DFT results

Fe2Co3Ni3 (space group Pmmm) (+3% isotropic strain within the (001) plane) was studied in MEAM (force field), where its cell volume per atom equals 11.6 Å^3/atom. Within DFT-LDA, MgZnO2 (space group R-3m) is found to have a cell volume per atom of 9.4 Å^3/atom. Ba3SrZr2O8 (space group Amm2) (uniaxially strained by +3% along [001], zero transverse strain) was studied in DFT (PBE), where its strain energy equals 7.986 meV/atom and its uniaxial stress σ (positive in tension) equals 4.585 GPa. Within DFT (r2SCAN), Ru11Pt (space group Pmm2) (-0.75% uniaxial deformation along [100]) is found to have a cell volume per atom of 13.6 Å^3/atom. Within PET-OMat-S+D3(BJ) (machine-learned potential), SC16 gallium monoarsenide is found to have an empirical-model Hv of 5.914 GPa, a polycrystalline P-wave velocity of 4.508 km/s, a transverse acoustic velocity v_T in polycrystalline form of 2.617 km/s and a Debye temperature derived from elastic moduli of 313.4 K. In experiments on GaAs (F-43m), the Knoop hardness is 7.35 GPa (Knoop microindentation), the longitudinal speed of sound is 5.24 km/s and the transverse speed of sound is 3.35 km/s (single crystal, 300 K, piezoelectrically active shear mode). In experiments on GaAs (zincblende, F-43m), the Debye temperature is 344 K (300 K). face-centered cubic elemental ruthenium was studied in DFT (PBE), where its Fermi-level density of states equals 1.125 states/eV per atom and its avg. Fermi velocity v_F equals 6.555 10⁵ m/s. Within DFT (PBE), Ir3Ni3Cd8 (space group C2/m) is found to have a heat of formation of 0.14 eV per atom. TaNbCr3Mn (space group R3m) was studied in DFT (PBE), where its crystallographic density D_x equals 9.797 g/cm³, its ⟨d_NN⟩ equals 2.572 Å, its unit cell dimension a equals 4.858 Å, its length of lattice vector c equals 12.06 Å and its mean bond length between the Cr site and its 6 nearest neighbours equals 2.436 Å. Within HSE06@PBE, LiAgTaNbO6 (space group R3) (-1% uniaxial deformation along [1-100]) is found to have a theoretical lowest direct bandgap of 4.036 eV. Within DFT (PBE), CuTlO2 (space group P63/mmc) is found to have a crystallographic density D_x of 7.729 g/cm³, a ⟨d_NN⟩ of 1.952 Å, a unit cell dimension a of 3.550 Å, a length of lattice vector c of 11.81 Å and a mean bond length between the Tl site and its 6 nearest neighbours of 2.340 Å. CoPt3GeSi3 (space group Pm) was studied in DFT (PBE), where its crystallographic density D_x equals 11.28 g/cm³, its ⟨d_NN⟩ equals 2.403 Å, its unit cell dimension a equals 5.508 Å, its b equals 3.562 Å, its length of lattice vector c equals 6.011 Å and its lattice angle β of the conventional cell equals 90.69 deg. Y2Mn2Se7 (space group Fd-3m) was studied in DFT-LDA (remark: not the ground state), where its net magnetic moment μ equals 0.57 μB per atom. FePt2Ni (space group P4/mmm) (+3% biaxial strain in the (110) plane) was studied in MACE-MPA-0 (machine-learned potential), where its cell volume per atom equals 14.3 Å^3/atom. Within r2SCAN+rVV10, PtCo3Ge2Si2 (space group Amm2) (remark: doubtful: it includes the strain energy of another functional's geometry) is found to have a heat of formation of -0.17 eV per atom. Within BLYP, wurtzite zinc monoxide (-1.5% isotropic strain within the (0001) plane) is found to have a cell volume per atom of 12.6 Å^3/atom. Experimentally, unstrained ZnO (P63mc) has a volume of 11.80 Å³/atom (diffraction). Within vdW-DF-C09, SnGeN2 (space group Ima2) (-1.5% isotropic strain within the (001) plane) is found to have a theoretical E_g of 0.49 eV.